Computed values

| formula | symmetry | system | experiment | theory | volume [Å³ per atom] |
|---|---|---|---|---|---|
| rhombohedral TiWMoC2 | R3m | - | - | PET-OMat-S (machine-learned potential) | 11.8 |
| C15 EuPd2 | - | - | - | r²SCAN+rVV10 | 19.2 |
| W2PtGa5 | P4/mmm | - | - | PET-OMat-S (machine-learned potential) | 15.8 |
| rutile-type SiO2 | - | - | volume 7.75 Å³/atom (diffraction) | PBEsol | 7.8 |
| zinc-blende InAs | F-43m | - | volume 27.79 Å³/atom (diffraction) | PET-OMat-S+D3(BJ) (machine-learned potential) | 28.6 |
| orthorhombic TaNbV | Imma | ε_biax = -0.75% in the (001) plane | - | PET-OMat-S (machine-learned potential) | 17.0 |
| CaAl2Si2-type BaCd2As2 | P-3m1 | - | - | PET-OMAD-S (machine-learned potential) | 26.8 |
| Ga2TeSe | R3m | -2.4% biaxial strain in the (0001) plane | - | LDA | 25.7 |
| orthorhombic VNbO4 | Pmmm | ε_biax = +1% in the (001) plane | - | SevenNet-l3i5 (machine-learned potential) | 11.8 |
| Zr3Ti2Ge3 | P63/mcm | - | - | PET-OMat-S (machine-learned potential) | 18.3 |
| InAlO3 | P63/mmc | - | - | RPBE | 11.5 |
| α-Si3N4 | P31c | -1.5% biaxial strain in the (10-10) plane | unstrained Si3N4 (P31c): volume 10.49 Å³/atom (diffraction) | GFN1-xTB (tight binding) | 11.2 |
| tetragonal TaTiC2 | P4/mmm | - | - | LDA | 10.3 |
| trigonal MoSSe | P3m1 | - | - | optB88-vdW | 19.5 |
| tetragonal Ruddlesden-Popper Sr3Hf2O7 | - | - | - | MACE-MPA-0 (machine-learned potential) | 15.0 |
| La2NiZnO6 | R-3 | - | - | LDA | 11.1 |
| rhombohedral Ag3BO3 | R32 | under uniaxial strain of +2.4% in the [0001] direction | unstrained Ag3BO3 (R32): volume 13.59 Å³/atom (diffraction) | LDA | 12.6 |
| tetragonal Cd5Se2Te3 | I-4m2 | P = 4 GPa | - | r²SCAN+rVV10 | 29.9 |
| hexagonal W3AgS3 | P63/m | - | - | LDA | 16.8 |
| body-centered tetragonal Sn | I4/mmm | ε_biax = -2.4% in the (110) plane | unstrained Sn (I4/mmm): volume 29.51 Å³/atom (diffraction) | LDA | 25.5 |
| orthorhombic BaZnOS | Cmcm | ε_biax = +1.2% in the (100) plane | unstrained BaZnOS (Cmcm): volume 19.47 Å³/atom (240 K, diffraction) | CHGNet 0.3.0 (machine-learned potential) | 20.5 |
| tetragonal HfTiO4 | I-4m2 | - | - | PBE | 12.9 |
| orthorhombic Ta3Nb2N5 | Amm2 | ε_biax = -0.5% in the (001) plane | - | PET-OMAD-S (machine-learned potential) | 10.6 |
| SnGeSi6 | Amm2 | +0.8% uniaxial strain along [010] | - | GFN1-xTB (tight binding) | 23.4 |